DFT results

| Formula | Symmetry | Functional | Result | lab value |
|---|---|---|---|---|
| Rb2Ba2SbP | P-6m2 | r²SCAN | modulus of elasticity in shear 15 GPa; tensile modulus 38 GPa | - |
| YZr2Co2NiSb3 | Imm2 | r²SCAN | modulus of elasticity in shear 76 GPa; tensile modulus 190 GPa | - |
| Ga3SiTe2 | R3m | r2SCAN+D4 | modulus of elasticity in shear 17 GPa; tensile modulus 43 GPa | - |
| Fe2Pd | Cmcm | r²SCAN | modulus of elasticity in shear 40 GPa; tensile modulus 111 GPa | - |
| Zn3WS4 | P-43m | r²SCAN | modulus of elasticity in shear 30 GPa; tensile modulus 80 GPa | - |
| ZnBe15O16 | R3m | r²SCAN | modulus of elasticity in shear 148 GPa; tensile modulus 361 GPa | - |
| ScTi2N3 | Immm | r²SCAN | modulus of elasticity in shear 191 GPa; tensile modulus 463 GPa | - |
| MnCo2B4 | Immm | r²SCAN | modulus of elasticity in shear 161.5 GPa | - |
| Y3CO | C2/m | r²SCAN | modulus of elasticity in shear 66 GPa; tensile modulus 161 GPa | - |
| PZT 50/50 | R3m | r²SCAN | modulus of elasticity in shear 33 GPa; tensile modulus 92 GPa | PbZr0.5Ti0.5O3 (alloy): shear modulus = 30 GPa (ceramic, sample possibly porous) |
| ordered Hf0.5Ti0.5N | P63/mmc | GGA-PBEsol | modulus of elasticity in shear 186 GPa; tensile modulus 458 GPa | - |
| Ag2HgSnTe3S | Cm | r2SCAN+rVV10 | modulus of elasticity in shear 13 GPa; tensile modulus 34 GPa | - |
| sodium hydride | F-43m | r²SCAN | modulus of elasticity in shear 7 GPa; tensile modulus 18 GPa | - |
| Ag2Zn2Fe(PO4)3 | Cc | GGA-PBEsol | modulus of elasticity in shear 38 GPa; tensile modulus 105 GPa | - |
| Ru7B3 | P63mc | r²SCAN | modulus of elasticity in shear 116 GPa; tensile modulus 310 GPa | - |
| Li2VO2 | P-3m1 | r²SCAN | modulus of elasticity in shear 85 GPa; tensile modulus 207 GPa | - |
| Cs2AgAu | Fm-3m | r2SCAN+rVV10 | modulus of elasticity in shear 7 GPa; tensile modulus 19 GPa | - |
| vanadium dioxide | Pbca | r2SCAN+U | modulus of elasticity in shear 96 GPa | - |
| Hg3Te2S | Imm2 | r2SCAN+rVV10 | modulus of elasticity in shear 13 GPa; tensile modulus 36 GPa | - |
| TlGaTe2 | I4/mcm | r2SCAN+rVV10 | modulus of elasticity in shear 17 GPa; tensile modulus 43 GPa | - |
| OsTc7N4 | P-3m1 | r²SCAN | modulus of elasticity in shear 189 GPa; tensile modulus 485 GPa | - |
| LiSi2N3 | Cmc21 | r²SCAN | modulus of elasticity in shear 132 GPa; tensile modulus 314 GPa | - |
| Na2TaN2 | P-3m1 | GGA-PBEsol | modulus of elasticity in shear 35 GPa; tensile modulus 90 GPa | - |
| alpha-manganese(II) telluride | - | r²SCAN | modulus of elasticity in shear 25 GPa; tensile modulus 65 GPa | MnTe (F-43m): Young's modulus = 34 GPa (film, nanoindentation on the) |